DFT results

Calculations on PdNiGeSi (space group Pm) (+2.4% uniaxial strain along [100]) with MACE-MPA-0 (machine-learned potential) yield a volume per atom of 14.2 A^3/atom.

Calculations on barium strontium lead oxide (Ba2SrPbO) (space group P4/mmm) (biaxially strained by +2.4% in the (001) plane) with PET-MAD-S 1.6 (machine-learned potential) yield a volume per atom of 32.2 A^3/atom.

Calculations on yttrium scandium gallium nitride (YScGaN3) (space group P3m1) with LDA yield a volume per atom of 11.3 A^3/atom.

With PBE, we obtain for iron chromium oxide (FeCrO3) (space group R32) a volume per atom of 9.9 A^3/atom.

Experimentally, NiGe (Pnma) has a volume of 13.40 Å³/atom (diffraction). Calculations on MnP-type nickel germanide with RPBE yield a volume per atom of 14.1 A^3/atom.

With PBE, we obtain for MgMnOSe (space group Pm) a volume per atom of 15.4 A^3/atom.

Calculations on Fe2CoCu intermetallic (space group P2/m) with PBE yield a volume per atom of 11.6 A^3/atom.

With r²SCAN, we obtain for scandium thallium carbide (ScTl3C3) (space group P6_3/mmc) a volume per atom of 17.1 A^3/atom.

Calculations on AlB5N6 (space group P-6m2) (at 1 GPa) with PBE+D3(BJ) yield a volume per atom of 9.6 A^3/atom.

With PBEsol, we obtain for LaAlSi2O7 (space group C2) a volume per atom of 11.6 A^3/atom.

Calculations on ScNbO4 (space group P-4m2) with PBEsol yield a volume per atom of 10.4 A^3/atom.

In experiments on RuTe2 (Pa-3), the volume is 21.75 Å³/atom (diffraction). Calculations on pyrite-type ruthenium ditelluride with LDA yield a volume per atom of 21.9 A^3/atom.